Compound, Space group, Case, lab value, Theory, Remark, Result
cubic Pt-Pb compound Pt₃Pb₇, Im3̄m, -, -, r2SCAN, -, net magnetic moment μ 0.00 μ_B/atom
cubic hafnium oxysulfide, P2₁3, -, -, HSE06, -, calculated smallest valence-to-conduction band separation at the same k-point 4.78 eV; calculated E_gap with SO coupling 3.88 eV
monoclinic zirconium monosulfide, C2/m, helium interstitial, -, r2SCAN, -, binding energy for single-He insertion -0.63 eV; relaxation volume of one He interstitial 4.5 Å^3; net cell magnetic moment change ΔM for one added He atom 0.00 μ_B
hexagonal scandium orthoaluminate, P6₃/mmc, -, "ScAlO3 (perovskite, Pnma): shear modulus = 140 GPa (isotropic aggregate value)", r2SCAN, -, rigidity modulus 110 GPa; Young's modulus E 281 GPa
rhombohedral Ir₈Ta₅Ti₃Li₃Si₈, R3m, (202̄5) slab, -, r2SCAN, may be polar, surface energy per unit area 2.38 J m⁻²
GdAg12Cd12Ga11Te36, Cm, (11-1) surface, -, r2SCAN+rVV10, -, surface energy per unit area 0.47 J m⁻²
orthorhombic PdRb₂Cs₂Te₂Cl₂, Pbam, -, -, rev-vdW-DF2, -, density ρ 4.63 g/cm³
hexagonal rhenium nitride (Re₃N), P6₃/mmc, -, -, r2SCAN, -, average volume per atom 12.3 Å3/atom
Co3NiPt4, P4mm, -, -, r2SCAN, -, average volume per atom 13.2 Å3/atom
tetragonal magnesium aluminium oxide, P4₁22, -, MgAl2O4 (Fd-3m): volume = 9.42 Å³/atom (diffraction), r2SCAN, -, average volume per atom 9.2 Å3/atom
orthorhombic cesium dysprosium zinc selenide (CsDyZnSe₃), Cmcm, (0 1 1) slab, -, r2SCAN+rVV10, -, surface energy per unit area 0.51 J m⁻²
Nb8O9N7, P1, "(100) surface, sites: 1", -, "RPA, on RPBE's structures", -, E_ads^RPA(CO) -0.49 eV
TiSiS, P4/nmm, -, -, r2SCAN+rVV10, -, rigidity modulus 102 GPa; Young's modulus E 247 GPa
orthorhombic gold dioxide, Pnma, -, -, r2SCAN+rVV10, -, formation energy per atom 0.14 eV atom⁻¹
orthorhombic germanium(II) sulfide, Pnma, -, "GeS (alpha-SnS type, Pnma): bulk modulus = 40.7 GPa", r2SCAN+rVV10, -, compression modulus 30 GPa
trigonal hafnium platinum boride (Hf₁₀Pt₃B₁₇), P3̄m1, -, -, r2SCAN, -, net magnetic moment μ 0.00 μ_B/atom
YIrTe4, Pnma, -, -, HSE06, -, calculated Eg 0.54 eV
tetragonal barium bismuth scandium oxide (Ba₅BiSc₂O₇), P4/mmm, -, -, r2SCAN, -, net magnetic moment μ 0.00 μ_B/atom
cubic Hf-Ni-Ga compound Hf₆Ni₇Ga₁₆, Fm3̄m, -, -, r2SCAN, -, calculated Eg 0.00 eV
CuAl2AsSe2, I-4m2, -, -, HSE06, -, average volume per atom 22.3 Å3/atom
cubic thorium monoselenide, Fm3̄m, -, -, r2SCAN+rVV10, -, net magnetic moment μ 0.00 μ_B/atom
orthorhombic plumbous oxide, Aem2, -, -, G0W0@r2SCAN (with r2SCAN's spin-orbit coupling added), -, calculated minimum direct band gap (G0W0+SOC) 2.73 eV; calculated G₀W₀+SOC gap difference Eg(direct) − Eg(fundamental) 0.23 eV
rhombohedral scandium aluminum oxide (Sc₃AlO₆), R3̄, -, -, r2SCAN, -, density ρ 3.90 g/cm³; E_hull (compound itself excluded from the hull) -1 meV per atom; cohesive energy per atom 6.99 eV atom⁻¹
monoclinic strontium nickel oxide (Sr₁₀Ni₅O₁₉), C2/m, -, -, r2SCAN, -, net magnetic moment μ 0.00 μ_B/atom